Calculated properties

r2SCAN meta-GGA run on layered LiRhO₂ (space group R3̄m) finished: calculated band gap = 1.87 eV
PBE0 run on B1 SrSe, pressure: 6 GPa finished: calculated band gap = 3.79 eV [measured: SrSe (Fm-3m) at ambient pressure: band gap 3.81 eV (single crystal, optical spectra)]
DFT (PBEsol) run on Ca3NSb (space group Pm-3m) finished: calculated band gap = 0.31 eV
PBE0 run on ZnTiO₃ (space group R3̄), at the lattice parameters of CdTiO₃ finished: calculated band gap = 5.36 eV [measured: unstrained ZnTiO3 (R-3): band gap 3.1 eV]
PBEsol0 run on Ca₂MgWO₆ (space group Fm3̄m) finished: calculated band gap = 4.93 eV
HSE06 hybrid DFT run on half-Heusler ScNiSb (space group F-43m), at 2.5 GPa finished: calculated band gap = 0.42 eV [measured: ScNiSb (F-43m) at ambient pressure: band gap 0.38 eV (Arrhenius fit of resistivity)]
PBE0@PBE run on AlBN2 (space group R3m) finished: calculated band gap = 5.09 eV
GLLB-SC run on cubic BAs, ε_biax = +1% in the (001) plane finished: calculated band gap = 1.44 eV [measured: unstrained BAs (cubic (zinc blende), F-43m): band gap 1.82 eV (single crystal, 300 K, UV-visible absorption)]
AM05+SOC run on wurtzite InN (space group P63mc) finished: calculated band gap = 0.00 eV [measured: band gap 0.7 eV (wurtzite, 298 K, approximate)]
GW (G0W0 from PBE) run on carobbiite (KF), pressure: 9 GPa finished: calculated band gap = 10.82 eV [measured: KF (NaCl structure, Fm-3m) at ambient pressure: band gap 11.0 eV (approximate value)]
GW (G0W0 from PBE) run on zinc blende ZnTe, ε_[111] = +3%, uniaxial finished: calculated band gap = 2.06 eV [measured: unstrained ZnTe (F-43m): band gap 2.39 eV (2 K)]
PW91 run on w-AlN finished: calculated band gap = 4.21 eV [measured: band gap 6.2 eV (wurtzite, 298 K)]